First-principles data

## PbSi₂CGe₂ (P3m1, no. 156)
PBEsol results
density of electronic states g(E) within roughly 0.2 eV on either side of the Fermi level: 0.061 states/eV per atom

## TaZrN₂ (P3m1, no. 156), 4.5 GPa
optB88-vdW results
density of electronic states g(E) within roughly 0.2 eV on either side of the Fermi level: 0.728 states/eV per atom
mean Fermi speed: 2.875 10⁵ m/s

## In4Sb3N (P-43m)
LAK results
density of electronic states g(E) within roughly 0.2 eV on either side of the Fermi level: 0.281 states/eV per atom

## D022 ZrAl3 (I4/mmm)
SCAN results
density of electronic states g(E) within roughly 0.2 eV on either side of the Fermi level: 0.323 states/eV per atom

## ZrSnSe₄ (P4̄m2, no. 115)
PBEsol results
density of electronic states g(E) within roughly 0.2 eV on either side of the Fermi level: 0.211 states/eV per atom

## CaPd₂Ge₂ (I4/mmm, no. 139), (001) plane strained biaxially by +3%
SCAN results
density of electronic states g(E) within roughly 0.2 eV on either side of the Fermi level: 0.499 states/eV per atom

## fcc nickel
LDA results
density of electronic states g(E) within roughly 0.2 eV on either side of the Fermi level: 1.775 states/eV per atom
mean Fermi speed: 2.714 10⁵ m/s
near-E_F spin polarization: -79.80 %
maximum local spin moment: 0.667 μB
measured: ordered moment = 0.6 μB (for Ni, reduced to saturation at 0 K)

## MgAgZnSn (F4̄3m, no. 216)
r2SCAN results
density of electronic states g(E) within roughly 0.2 eV on either side of the Fermi level: 0.433 states/eV per atom
mean Fermi speed: 10.88 10⁵ m/s

## NiAs-type molybdenum mononitride, [112̄0]–[0001] shear strain: +6.75%
LDA results
density of electronic states g(E) within roughly 0.2 eV on either side of the Fermi level: 0.473 states/eV per atom
mean Fermi speed: 6.704 10⁵ m/s
strain energy per atom: 42.70 meV/atom
tangential stress: 20.57 GPa

## La₂Ge (P6₃/mmc, no. 194)
LDA results
density of electronic states g(E) within roughly 0.2 eV on either side of the Fermi level: 1.371 states/eV per atom

## TaTiN₂ (Imm2, no. 44), in the TaVN₂ lattice
PW91 results
density of electronic states g(E) within roughly 0.2 eV on either side of the Fermi level: 0.631 states/eV per atom
mean Fermi speed: 2.669 10⁵ m/s

## LaCrGe₃ (P6₃/mmc, no. 194), -3% strain applied along the [112̄0] axis
PBEsol results
density of electronic states g(E) within roughly 0.2 eV on either side of the Fermi level: 0.399 states/eV per atom
near-E_F spin polarization: -45.16 %
maximum local spin moment: 1.458 μB
measured: unstrained LaCrGe3 (hexagonal BaNiO3-type, P63/mmc): ordered moment = 1.22 μB (for Cr, neutron diffraction)

## LaPd₂In (P6₃/mmc, no. 194)
PBEsol results
remark: doubtful: the average over energy may be far from the value at the Fermi level itself, and can even change the other way
density of electronic states g(E) within roughly 0.2 eV on either side of the Fermi level: 0.526 states/eV per atom

## LuLaTe6, sheet, -0.75% biaxial strain in its plane
vdW-DF-C09 results
remark: doubtful
density of electronic states g(E) within roughly 0.2 eV on either side of the Fermi level: 0.250 states/eV per atom

## MnNi₂Zn (Pmmm, no. 47), [010]–[100] shear strain: +1.5%
PBE results
density of electronic states g(E) within roughly 0.2 eV on either side of the Fermi level: 0.444 states/eV per atom
mean Fermi speed: 4.498 10⁵ m/s
near-E_F spin polarization: 4.73 %
maximum local spin moment: 3.311 μB
strain energy per atom: 0.987 meV/atom
tangential stress: 1.741 GPa

## ZrTa₃Ge₄ (Pmm2, no. 25)
PBE results
density of electronic states g(E) within roughly 0.2 eV on either side of the Fermi level: 0.444 states/eV per atom

## MoSi2-type Ti2Zn (I4/mmm)
r2SCAN results
density of electronic states g(E) within roughly 0.2 eV on either side of the Fermi level: 0.874 states/eV per atom
mean Fermi speed: 3.018 10⁵ m/s

## Cu₂Cr₂PAs (P4mm, no. 99), [110]–[001] shear strain: +3.6%
PBEsol results
density of electronic states g(E) within roughly 0.2 eV on either side of the Fermi level: 0.488 states/eV per atom
near-E_F spin polarization: -0.87 %
maximum local spin moment: 2.352 μB
strain energy per atom: 2.725 meV/atom
tangential stress: 1.870 GPa

## CrMoN₂ (Pmm2, no. 25), (001) plane strained biaxially by +1%
PBE results
density of electronic states g(E) within roughly 0.2 eV on either side of the Fermi level: 0.670 states/eV per atom
mean Fermi speed: 3.370 10⁵ m/s
strain energy per atom: 4.252 meV/atom
average in-plane normal stress (+ tensile, − compressive): 7.491 GPa

## Cr3Si-type Ta₃Si
SCAN results
density of electronic states g(E) within roughly 0.2 eV on either side of the Fermi level: 1.073 states/eV per atom

## Ta3SiC4 (P-43m)
LDA results
density of electronic states g(E) within roughly 0.2 eV on either side of the Fermi level: 0.561 states/eV per atom

## Pb₂HfTaO₆ (P4/mmm, no. 123)
WC results
density of electronic states g(E) within roughly 0.2 eV on either side of the Fermi level: 0.361 states/eV per atom

## ZnAl₂GeO₆ (P6̄m2, no. 187)
LDA results
density of electronic states g(E) within roughly 0.2 eV on either side of the Fermi level: 0.072 states/eV per atom

## hcp aluminum, (0001) plane strained biaxially by -1%
rVV10 results
density of electronic states g(E) within roughly 0.2 eV on either side of the Fermi level: 0.425 states/eV per atom
mean Fermi speed: 14.85 10⁵ m/s
average in-plane normal stress (+ tensile, − compressive): -0.877 GPa